Simulation summary

[PBE+D3(BJ)] rhombohedral Sb2Se3 (R-3m, No. 166): bulk modulus = 41 GPa; vs experimental value: Sb2Se3 (Pnma): bulk modulus = 30 GPa (powder, pressure-volume equation of state)
[PET-OMAD-S (machine-learned potential)] Ge3N8Sn3 (C2, No. 5), uniaxially strained by +1% along [100]: volume = 13.0 Å³/atom
[AM05] MoW (R-3m, No. 166): density of states within about 0.2 eV of the Fermi level = 0.777 states/eV per atom, mean Fermi velocity = 6.645 10⁵ m/s
[SCAN] HfSe10Ti4 (P-3m1, No. 164), (0001) in-plane biaxial strain of -1.2%: density of states within about 0.4 eV of the Fermi level = 0.238 states/eV per atom
[PBEsol] A7 Sb, (0001) in-plane biaxial strain of -0.5%: volume = 29.7 Å³/atom; vs experimental value: unstrained Sb (R-3m): volume = 30.14 Å³/atom (diffraction)
[PBE+U] EuO9Ti4 (Pmmn, No. 59): volume = 13.4 Å³/atom
[LDA] Fe3NiP (Pm-3m, No. 221): net moment = 1.04 μB/atom
[PBE+D3(BJ)] PtSSe (P3m1, No. 156), P3m1 atomic arrangement with 20% mixed pairs: density = 9.174 g/cm³, mean distance to the nearest neighbour = 2.458 Å, lattice constant a = 3.672 Å, lattice constant c = 23.72 Å
[PBEsol] GeHgO3 (R32, No. 155), P = 12 GPa: theoretical band gap = 0.00 eV
[MACE-MPA-0 (machine-learned potential)] LaO8TaTi2 (I-4m2, No. 119): volume = 13.5 Å³/atom
[LDA] 2H-SnS2 (P-3m1) (remark: doubtful: it includes the strain energy of another functional's geometry): energy of formation = -0.52 eV/atom; vs experimental value: formation enthalpy = -149.8 kJ/mol (berndtite, 298 K)
[r²SCAN] LuO3Y (P3m1, No. 156): mean electron mass = 0.81 m_e
[vdW-DF-C09] AlCoCu2 (P4mm, No. 99), keeping the CoNiCu2 lattice: density of states within about 0.2 eV of the Fermi level = 0.739 states/eV per atom, spin polarisation near the Fermi level = -41.02 %, largest spin moment on one atom = 0.469 μB
[PBEsol] HfSi6Ta5Ti4 (Amm2, No. 38): density of states within about 0.4 eV of the Fermi level = 0.665 states/eV per atom
[HSE06] InN4Sc3 (Cmmm, No. 65): theoretical smallest direct gap = 1.881 eV
[PBE0] CuTe2Y (P3m1, No. 156), (10-10) in-plane biaxial strain of +1.2%: theoretical smallest direct gap = 2.746 eV
[BLYP] A15 V3Si (Pm-3n): density of states within about 0.2 eV of the Fermi level = 1.635 states/eV per atom
[LDA] beta-N4Si3: mean electron mass = 0.49 m_e; vs experimental value: N4Si3 (amorphous): electron mass = 0.5 m_e (film, approximate value)
[r²SCAN] LiBiV4O12 (P-1), at 2.5 GPa: hole mass (harmonic mean over directions) = 0.951 m_e
[SCAN] AlAs8In7 (P-42m, No. 111): theoretical band gap = 0.17 eV
[vdW-DF-C09] Ge2O8SiSn (Imm2, No. 44), P = 4 GPa: mean electron mass = 0.26 m_e
[r²SCAN] HfO4V (Cmmm, No. 65), uniaxially strained by +1.5% along [001]: net moment = 0.17 μB/atom
[PBEsol] Ge5Si3 (Cm, No. 8): density = 4.265 g/cm³, mean distance to the nearest neighbour = 2.402 Å, lattice constant a = 14.67 Å, lattice constant b = 3.934 Å, lattice constant c = 6.815 Å, β of the conventional cell = 117.7 °
[MS2] Ba2KNb3O9 (P-3m1, No. 164) (remark: doubtful: it includes the strain energy of another functional's geometry): energy of formation = -2.96 eV/atom
[PBE] θ-CFe3, +2% [001] uniaxial strain, lateral dimensions fixed: density of states within about 0.4 eV of the Fermi level = 0.850 states/eV per atom, spin polarisation near the Fermi level = -23.98 %, largest spin moment on one atom = 2.026 μB, energy relative to the unstrained cell = 3.115 meV/atom, uniaxial stress, positive in tension = 5.827 GPa
[GW (G0W0@PBE)] zinc blende SZn: theoretical smallest direct gap = 3.332 eV; vs experimental value: band gap = 3.6 eV (sphalerite)
[PBEsol] CCuGa (F-43m, No. 216): volume = 11.1 Å³/atom
[MACE-MPA-0 (machine-learned potential)] rhombohedral IKO3 (R3m, No. 160): energy of formation = -1.16 eV/atom; vs experimental value: IKO3 (P1): formation enthalpy = -508 kJ/mol (298 K)
[r²SCAN] AgMg14Sb (P-6m2, No. 187), uniaxially strained by -2% along [0001]: density of states within about 0.4 eV of the Fermi level = 0.358 states/eV per atom, uniaxial stress, positive in tension = -1.758 GPa
[r²SCAN] rock salt NY (Fm-3m, No. 225), +1.6% [110] uniaxial strain, lateral dimensions fixed: theoretical smallest direct gap = 0.991 eV; vs experimental value: unstrained NY (Fm-3m): smallest direct gap = 1.45 eV (powder, optical absorption edge)
[PBE] rock salt AsY (Fm-3m, No. 225), uniaxially strained by -0.75% along [001]: lowest optical phonon at the zone centre (negative if imaginary) = 175.6 cm⁻¹
[HSE03] Sb2Se5 (Fdd2, No. 43): theoretical band gap = 1.61 eV